Crystal  Symmetry  System  Method  Remark  Highest Γ-point phonon frequency [1/cm]  experimental value
GaAsS3Se  P1, No. 1  -  DFT (r2SCAN)  without LO-TO splitting  399  -
Ti2Ag  I4/mmm  -2% uniaxial strain along [100]  GAM  without LO-TO splitting  304  -
MgLu3O  Pm-3m, No. 221  -  DFT-PBEsol  without LO-TO splitting  382  -
Cs2K2Mg4SbAs3  I4mm, No. 107  (001) plane strained biaxially by +0.75%  DFT (r2SCAN)  without LO-TO splitting  309  -
Cd5S4Se  R3m, No. 160  -  hybrid DFT (HSE06)  without LO-TO splitting  294  -
Cs2LiAg3F6  C2, No. 5  using the Cs2Na3LiF6 cell parameters  DFT (r2SCAN)  without LO-TO splitting  525  -
Cd5Hg2S6Se  Imm2, No. 44  -2% uniaxial strain parallel to [100]  PET-OMat-S (machine-learned potential)  without LO-TO splitting  275  -
Au3BiSe4  C2/m, No. 12  using the Ag3BiSe4 cell parameters  PET-OMAD-S (machine-learned potential)  without LO-TO splitting  211  -
In2Ga2As3Sb  P3m1  -  SevenNet-0 (machine-learned potential)  without LO-TO splitting  215  -
Co5Pt  Cmmm, No. 65  -  DFT (r2SCAN)  without LO-TO splitting  259  -
SnSe3  P4/mmm, No. 123  -  vdW-DF3-opt1  without LO-TO splitting  172  -
Sc6O  P-31m  at 0.5 GPa  DFT (r2SCAN)  without LO-TO splitting  363  -
Ti6CN5  P-3m1, No. 164  -  DFT-PBEsol  without LO-TO splitting  681  -
Na3AgCl3Br  Pm-3m, No. 221  -  DFT (r2SCAN)  without LO-TO splitting  210  -
rhombohedral BaTiO3  R3m  +2.25% uniaxial strain along [11-20], other dimensions held  DFT (r2SCAN)  without LO-TO splitting  543  unstrained BaTiO3 (R3m): highest zone-centre phonon = 522 cm⁻¹ (single crystal, Raman scattering)
Sc6Sn2SiTe3  C2/m  at 0.5 GPa  PET-OMAD-S (machine-learned potential)  without LO-TO splitting  317  -
AuAg4  Immm, No. 71  -  DFT (r2SCAN)  without LO-TO splitting  152  -
Lu4S4TeSe  C2/m  on the lattice of Y4S4TeSe  DFT-PBEsol  without LO-TO splitting  301  -
MoWAl  Cmcm, No. 63  -  DFT-PBEsol  without LO-TO splitting  353  -
CuZnCl3  Cmc21, No. 36  -  HSE06+D3(BJ)  without LO-TO splitting  320  -
Ca2In2S5  P-3m1, No. 164  -  r2SCAN+D3(BJ)-ATM  without LO-TO splitting  421  -
SrCu2O2  I41/amd, No. 141  (001) plane strained biaxially by +1.5%  DFT (r2SCAN)  without LO-TO splitting  612  -
BaAl2Se2Te2  Cccm  +1% uniaxial strain along [100]  DFT (r2SCAN)  without LO-TO splitting  398  -
TeO3  Pnnm, No. 58  -  PET-OMat-S+D3(BJ) (machine-learned potential)  without LO-TO splitting  775  -